| Crystal | Space group | System | Theory | Remark | Mean atomic volume [Å³/atom] | experiment |
|---|---|---|---|---|---|---|
| BeZnS2 | #186 | - | DFT (PBEsol) | - | 16.7 | - |
| W | - | - | CHGNet 0.3.0 (machine-learned potential) | - | 16.2 | volume 15.85 Å³/atom (diffraction) |
| TaNi2 | #139 | uniaxially strained by +1% along [110] | EAM (force field) | doubtful: it relaxed to a cell whose proportions differ from the given one's by over 8% | 12.8 | unstrained TaNi2 (I4/mmm): volume 13.23 Å³/atom (diffraction) |
| elpasolite Cs2NaYBr6 | #225 | - | PET-OMAD-S (machine-learned potential) | - | 35.4 | volume 36.12 Å³/atom (diffraction) |